Simulation summary

At the HSE06+D3 level, Cl6NS2Sb (No. 71) (at 8 GPa) shows an a-axis lattice constant of 6.541 Å, a unit-cell parameter b of 7.396 Å, a unit cell dimension c of 8.336 Å, a theoretical density of 3.398 g/cc, a mean nearest-neighbour distance of 2.074 Å and a minimum first-shell distance around Sb of 2.311 Å. In the lab, Cl6NS2Sb (Immm) shows a = 7.07, b = 7.976, c = 9.299 Å (diffraction, on the paper's own axes).

At the MS-B86bl level, MoS2Se2Sn (No. 160) (at 3 GPa) shows a density of electronic states g(E) within roughly 0.2 eV on either side of the Fermi level of 0.146 states/eV per atom.

At the HSE06+D3(BJ) level, HfS2SnTe2 (No. 164) (-1% equibiaxial strain in (0001)) shows a density of electronic states g(E) within roughly 0.2 eV on either side of the Fermi level of 0.142 states/eV per atom.

At the AM05 level, cobalt monoboride (CoB) (No. 62) (+1.5% equibiaxial strain in (100)) shows a density of electronic states g(E) within roughly 0.2 eV on either side of the Fermi level of 0.192 states/eV per atom.

At the r2SCAN level, Ba2PdAg3Ga4 (P-4m2) shows a theoretical density of 7.109 g/cc, a mean nearest-neighbour distance of 2.820 Å, an a-axis lattice constant of 4.597 Å, a unit cell dimension c of 10.87 Å and a mean first-shell distance at the Ag site of 2.688 Å.

At the SevenNet-l3i5 (machine-learned potential) level, uranium arsenide (UAs) (No. 221) shows a cell volume per atom of 21.6 Å3/atom. Measurements on UAs (Fm-3m) find a volume of 23.96 Å³/atom (diffraction).

At the r2SCAN level, CuNiO6 (No. 148) (remark: doubtful) shows a ΔEf of 0.26 eV/atom.

According to LDA, Ba2SbGeAs (P21/m) (remark: doubtful: it includes the strain energy of another functional's geometry) has a ΔEf of -0.81 eV/atom.

At the HSEsol+SOC level, InNiSr (No. 62) (same cell size and shape as SrPtIn) shows a calculated VBM–CBM gap of 0.00 eV.

At the LDA level, rubidium fluoride (RbF) (No. 160) shows an electron effective mass m* of 0.45 m0.

At the WC level, CaFeNiSi2 (I-4m2) shows a cell volume per atom of 14.8 Å3/atom.

At the HSE06+D3 level, C6Cl4O2 (No. 14) (+4.5% equibiaxial strain in (001)) shows an a-axis lattice constant of 9.088 Å, a unit-cell parameter b of 6.101 Å, a unit cell dimension c of 8.449 Å, a theoretical density of 1.830 g/cc, a mean nearest-neighbour distance of 1.413 Å and a minimum first-shell distance around Cl of 1.685 Å. In experiments on C6Cl4O2 (P21/c), a = 8.575, b = 5.69, c = 8.7 Å (single crystal, 100 K, single-crystal X-ray diffraction, on the paper's own axes).

At the HSE06 level, IrKS2 (No. 194) shows a cell volume per atom of 19.9 Å3/atom.

According to PBEsol, Ga2Ti (No. 65) (ε = +2.4% along [010], all other strain components zero) has a density of electronic states g(E) within roughly 0.2 eV on either side of the Fermi level of 0.438 states/eV per atom, an energy relative to the unstrained structure of 4.652 meV atom⁻¹ and an axial stress under uniaxial loading (tensile positive) of 4.479 GPa.

At the r2SCAN level, GeNi2Pd2Sn (No. 12) shows a density of electronic states g(E) within roughly 0.4 eV on either side of the Fermi level of 0.268 states/eV per atom.

At the PBEsol level, NaRhS2 (No. 164) shows a calculated minimum vertical band gap of 1.022 eV.